Computed values

crystal  symmetry  case  lab value  method  volume [Å³ per atom]
α-PbO2  Pbcn  +1% uniaxial strain along [100]  unstrained PbO2 (Pbcn): volume 13.49 Å³/atom (diffraction)  SCAN  14
scheelite-type calcium molybdenum oxide  I41/a  -1.5% [110] uniaxial strain  unstrained CaMoO4 (I41/a): volume 12.98 Å³/atom (diffraction)  PET-OMAD-S (machine-learned potential)  13
cubic intermetallic TiIrZnAl  F-43m  -3% [111] uniaxial strain  -  PET-OMat-S (machine-learned potential)  14
tetragonal intermetallic Al4RhNi  I422  -  -  HSE06  15
orthorhombic Mo (molybdenum)  Fddd  -  Mo (Im-3m): volume 15.58 Å³/atom (diffraction)  HSE06  16
ringwoodite (dimagnesium silicate)  -  -  volume 9.36 Å³/atom (diffraction)  SCAN  9
hexagonal titanium zinc nitride Ti3ZnN2  P63/mmc  -  -  r2SCAN+D3(BJ)  12
tetragonal calcium ruthenium germanide CaRu2Ge2  I4/mmm  -  -  optB88-vdW  19
cubic intermetallic LaYGaZn  F-43m  -  -  HSE12  25
rhombohedral GeSi8C  R3m  (10-10) plane strained biaxially by +1.5%  -  HSE06  19
hexagonal ordered Cd0.5Zn0.5S  P63mc  -  -  WC  22
CaAl2Te2Se2  Pnc2  -  -  r2SCAN  29